hexagonal tungsten monophosphide in P-6m2 by DFT (PBEsol) → cell parameter a 3.213 Å, cell parameter along the c axis 3.194 Å, D_calc 12.49 g/cm^3, average nearest-neighbor distance ⟨d_NN⟩ 2.448 Å, average bond length from P to its 6 closest atoms 2.448 Å; vs experiment: WP (MnP-type, Pnma): density 12.3 g/cm³
monoclinic FeU2S5 in C2/c by DFT (PBEsol) → cell parameter a 14.19 Å, b 5.691 Å, cell parameter along the c axis 6.894 Å
rhombohedral GeSi8C in R3m by DFT (PBEsol) → cell parameter a 3.713 Å, cell parameter along the c axis 45.93 Å, D_calc 2.810 g/cm^3, average nearest-neighbor distance ⟨d_NN⟩ 2.221 Å, minimum atomic pair distance r_min 1.908 Å
La6IrTe2 in P-62m by DFT (PBEsol) → cell parameter a 8.708 Å, cell parameter along the c axis 4.001 Å, D_calc 8.094 g/cm^3, average nearest-neighbor distance ⟨d_NN⟩ 3.127 Å, average bond length from La to its 2 closest atoms 3.105 Å
monoclinic ordered InGa0.5Al0.5S3 in C2/c, Ge atom occupying a Ga lattice site, on 1 of 4 sublattice sites by DFT (r2SCAN) → cell parameter a 11.55 Å, b 15.88 Å, cell parameter along the c axis 5.827 Å, average of the 4 shortest interatomic distances from the doping site 2.224 Å, per-atom volume change ΔV/V_0 0.205 %
rhombohedral ScHCl in R-3m, Bi atom occupying a Sc lattice site, on 1 of 8 sublattice sites by r²SCAN+D3(BJ) → cell parameter a 3.552 Å, cell parameter along the c axis 26.39 Å, average of the 4 shortest interatomic distances from the doping site 2.642 Å, per-atom volume change ΔV/V_0 5.588 %
orthorhombic Ga2BaGe2 in Cmcm by DFT (r2SCAN) → cell parameter a 4.380 Å, b 10.82 Å, cell parameter along the c axis 10.20 Å, D_calc 5.798 g/cm^3, average nearest-neighbor distance ⟨d_NN⟩ 2.706 Å, minimum atomic pair distance r_min 2.532 Å
CdI2-type silicon(IV) sulfide, Mg atom occupying a Si lattice site, x_Mg = 6.25% by r²SCAN+rVV10 → cell parameter a 3.288 Å, cell parameter along the c axis 5.930 Å, average of the 6 shortest interatomic distances from the doping site 2.496 Å, per-atom volume change ΔV/V_0 1.060 %
cubic Al2Ta3C in P4132, O atom occupying a C lattice site, on 1 of 4 sublattice sites by DFT (r2SCAN) → cell parameter a 7.046 Å, average of the 6 shortest interatomic distances from the doping site 2.222 Å, per-atom volume change ΔV/V_0 -0.554 %
orthorhombic BiSc2SbO8 in Cmmm by DFT (r2SCAN) → cell parameter a 6.661 Å, b 6.923 Å, cell parameter along the c axis 6.429 Å, D_calc 6.145 g/cm^3, average nearest-neighbor distance ⟨d_NN⟩ 2.020 Å, minimum atomic pair distance r_min 1.963 Å
hexagonal ZrO in P-62m, Zn substituting for Zr (6-fold site), 1 in 18 by DFT (r2SCAN) → cell parameter a 5.294 Å, cell parameter along the c axis 3.184 Å, average of the 6 shortest interatomic distances from the doping site 2.369 Å, per-atom volume change ΔV/V_0 0.099 %
orthorhombic Al4NP3 in Amm2 by DFT (r2SCAN) → cell parameter a 3.675 Å, b 7.389 Å, cell parameter along the c axis 10.37 Å
pyrite-type platinum dinitride, Cr atom occupying a Pt lattice site, on 1 of 8 sublattice sites by DFT (r2SCAN) → cell parameter a 4.830 Å, average of the 6 shortest interatomic distances from the doping site 2.078 Å, per-atom volume change ΔV/V_0 0.124 %
triclinic In4Au5Ni in P-1 by DFT (r2SCAN) (remark: doubtful: the k-mesh, or the interpolation on it, may be too coarse) → cell parameter a 3.935 Å, cell parameter along the c axis 9.796 Å
orthorhombic Cd2BeO3 in Cmc21 by hybrid DFT (HSE06) → cell parameter a 10.05 Å, b 5.755 Å, cell parameter along the c axis 5.000 Å, D_calc 6.470 g/cm^3, average nearest-neighbor distance ⟨d_NN⟩ 1.832 Å, minimum atomic pair distance r_min 1.645 Å
Ag2CdSiS4 in Pmn21 by hybrid DFT (HSE06) → cell parameter a 7.694 Å, b 7.081 Å, cell parameter along the c axis 6.612 Å; vs experiment: a = 7.957 Å (single crystal, 294 K, single-crystal X-ray diffraction, on the paper's own axes)